With DFT-PBEsol, we obtain for MgZn4Se2Te3 (R3m) (+2% uniaxial strain along [1-100]) an E(ε) − E(0) of 1.989 meV atom⁻¹ and an applied uniaxial stress (σ > 0 for tension) of 1.205 GPa.
Calculations on In2B2P3As (P-4m2) with DFT (LDA) yield a calculated bandgap energy of 0.00 eV.
With DFT-PBEsol, we obtain for Sc2In2AlN5 (R3m) (remark: doubtful) a directionally averaged hole effective mass (harmonic mean) of 0.554 m0.
Calculations on Rb2NaCaF6 (Fm-3m) (at 12 GPa) with AM05 yield an atomic volume of 14.4 Å^3/atom.
Calculations on CaZr2Pt3 (P4/mmm) with MACE-MPA-0 (machine-learned potential) yield an elastic stiffness c44 of 33.83 GPa, a Hill-averaged Poisson ratio of 0.348, a polycrystalline P-wave velocity of 3.714 km s⁻¹, a S-wave velocity of the polycrystalline material of 1.791 km s⁻¹ and a θ_D from the mean sound velocity of 219.9 K.
With DFT-PBEsol, we obtain for WTiC2 (R-3m) an atomic volume of 10.0 Å^3/atom.
With DFT (r2SCAN), we obtain for SrCa3Cu (Pm-3m) a mass density of 2.333 g/cm³, a mean nearest-neighbour (NN) spacing of 3.130 angstrom, an a of 5.781 angstrom and a Cu-site bond length averaged over the 6 nearest neighbours of 2.890 angstrom.
With DFT (r2SCAN), we obtain for Cu2Pb3GeAs6 (P1) a mass density of 6.761 g/cm³, a mean nearest-neighbour (NN) spacing of 2.465 angstrom, an a of 7.256 angstrom, a cell length b of 7.259 angstrom, a c of 7.270 angstrom and a mean interatomic distance between germanium and its 4 nearest neighbouring atoms of 2.495 angstrom.
Calculations on YTi2N3 (I4/mmm) with PBEsol+DMFT yield a largest screened d-shell local moment in the paramagnetic phase of 0.114 Bohr magnetons, a largest instantaneous d-shell magnetic moment of 1.417 Bohr magnetons and a QP mass enhancement of 1.210.
With DFT (LDA), we obtain for CaAl2SiGeO8 (P3) (remark: doubtful) a directionally averaged hole effective mass (harmonic mean) of 5.418 m0.
Calculations on B33 NiTi with MACE-MPA-0 (machine-learned potential) (remark: without LO-TO splitting) yield a highest phonon wavenumber at q = 0 (without LO–TO splitting) of 215 cm-1.
Calculations on PSF3 (Pmn2_1) (at 1 GPa) with DFT (LDA) yield an atomic volume of 15.3 Å^3/atom.
Calculations on NbMnRuIr (F-43m) (+1% biaxial strain in the (111) plane) with HSE12s yield an atomic volume of 15.2 Å^3/atom.
Calculations on SiO2 (C2) (-1.6% biaxial strain in the (010) plane) with DFT-PBEsol (remark: without LO-TO splitting) yield a highest phonon wavenumber at q = 0 (without LO–TO splitting) of 1196 cm-1. Experimentally, unstrained SiO2 (P42/mnm) has a highest zone-centre phonon of 966.2 cm⁻¹ (Raman).
Calculations on In3GaPSb3 (R3m) (at 1.5 GPa) with DFT-PBEsol yield a minimum optical phonon frequency ω_min at the Γ point (imaginary modes negative) of 25.89 cm-1.
With AM05, we obtain for SiGeC2 (P-4m2) an atomic volume of 11.1 Å^3/atom.